K2NaNbSe4 (I-42m) by HSE06 => atomic volume 30.6 Å3/atom
intermetallic Ru3Co5Ni2 (Cm) by MACE-MPA-0 (machine-learned potential) => atomic volume 11.9 Å3/atom
intermetallic Ru2Ni3Cu2 (R-3m) by MACE-MPA-0 (machine-learned potential) => atomic volume 12.3 Å3/atom
intermetallic U2Pd2In (P4/mbm) by PET-OMat-S (machine-learned potential) (remark: doubtful: it relaxed to a cell whose proportions differ from the given one's by over 8%) => atomic volume 22.2 Å3/atom
magnesium rhodium silicide Mg2Rh2Si (P4/mbm) by r2SCAN => atomic volume 15.9 Å3/atom
Cs2KIrF6 (Fm-3m) by r2SCAN+SOC => atomic volume 18.9 Å3/atom
intermetallic BaLaBi (I4/mmm) by PBEsol => atomic volume 38.1 Å3/atom
ZrTi2GeO8 (Cmm2) by HSE06 => atomic volume 10.7 Å3/atom
LiYI2Br2 (P2/m) by PET-MAD-S 1.6+D3(BJ) (machine-learned potential) => atomic volume 32.9 Å3/atom
Ti4Ir3 (P63/m) by r2SCAN => atomic volume 15.5 Å3/atom
Sb4Se3Te3 (Immm) by r2SCAN => atomic volume 29.4 Å3/atom
Ag2In2STe3 (C2) by PBEsol => atomic volume 30.4 Å3/atom
scandium platinum sulfide Sc6PtS2 (P-62m) by LDA => atomic volume 17.8 Å3/atom
stannous sulfide (Cmc2_1) by rVV10 => atomic volume 26.0 Å3/atom; vs experiment: SnS (Pnma): volume 24.19 Å³/atom (diffraction)
calcium iridium gallium silicide Ca2Ir2GaSi (P4mm) by HSE12 => atomic volume 20.4 Å3/atom
NaLiTiF6 (P312) by MS0 => atomic volume 11.3 Å3/atom